Simulation summary

HgIn₂SnI₄ (C2/m) by r2SCAN+rVV10 -> calculated lowest direct bandgap including spin-orbit interaction 1.13 eV
C16H20Cl2CuN8O6 (P-1) by r2SCAN+rVV10 -> bandgap pressure coefficient αP -31.6 meV/GPa, calculated band gap volume deformation potential 0.54 eV, calculated direct band gap deformation potential ∂Eg,dir/∂ln V 0.52 eV, bulk modulus under hydrostatic loading 17.1 GPa
Ca₂CrN₃ (C2/c) by r²SCAN -> average volume per atom 13.6 Å^3/atom [measured: Ca2CrN3 (P-1): volume 13.78 Å³/atom (173 K, diffraction)]
Cr₂Ru (Fd-3m) by r²SCAN -> formation energy 0.22 eV/atom
Cs₂FeTiS₄ (Fddd) by r2SCAN+rVV10 -> me* 8.60 m0
Zr₆AlC₄ (Cmcm) by r²SCAN -> shear modulus of elasticity 118 GPa, E-modulus 288 GPa, ν 0.22, ρ 6.10 g/cm3, bulk modulus under hydrostatic loading 168 GPa, Ranganathan–Ostoja-Starzewski anisotropy index 0.13
C₁₃H₁₇N₃O (Cc) by r2SCAN+rVV10 -> elastic constant C44 8.9 GPa, elastic constant C55 5.3 GPa, elastic constant C66 5.5 GPa, elastic constant C15 -0.4 GPa, elastic constant C25 -1.5 GPa, elastic constant C35 0.5 GPa
SrAu₂In (P6₃/mmc) by r²SCAN -> intensity reflection coefficient at 450 nm 50 %, intensity reflection coefficient at 550 nm 58 %, intensity reflection coefficient at 633 nm 69 %, intensity reflection coefficient at 650 nm 70 %
PdAgAu₂Sn₆ (P2₁/c), 119Sn Mössbauer spectrum by r²SCAN -> mean isomer shift δ with respect to CaSnO₃ or SnO₂ 2.44 mm/s
CeMgPt (P-62m) by r²SCAN -> magnetization M 0.40 μB/atom
Sc₂Ni₂Cu (Immm) by r²SCAN -> Ni NQCC (absolute value) 25.6 MHz, highest-frequency Ni NQR line 12.9 MHz, principal component of the electric field gradient at the copper site 5.73 ×10²¹ V/m², copper electric field gradient (EFG) asymmetry parameter 0.56, Cu NQCC (absolute value) 30.5 MHz, highest-frequency Cu NQR line 16.0 MHz
La₃Y₃Al₂₂ (Cm) by r²SCAN -> La 5d PDOS per atom integrated over occupied states 2.6, occupied La 5d band centre relative to EF -2.61 eV, La 4f PDOS per atom integrated over occupied states 0.2, occupied La 4f band centre relative to EF -1.50 eV, Y 4d PDOS per atom integrated over occupied states 2.2, occupied Y 4d band centre relative to EF -2.23 eV
Ca₃PdSb₃ (C2/m) by r2SCAN+rVV10 -> average volume per atom 26.6 Å^3/atom
NaTl2TiF6 (I4/mmm) by r2SCAN+U -> average volume per atom 15.4 Å^3/atom
orthorhombic PrGaO₃ by r²SCAN -> conduction-band effective mass along a 0.39 m0, b-axis electron effective mass 0.49 m0, electron effective mass along the c axis 0.56 m0
La4As2TeS (Imma) by r2SCAN+rVV10 -> ratio of absorption cross-section to particle volume for a small sphere suspended in water at wavelengths of 400 to 700 nm 8.8 μm²/μm³, ratio of absorption cross-section to particle volume for a small sphere suspended in water at wavelengths of 700 to 1350 nm 20 μm²/μm³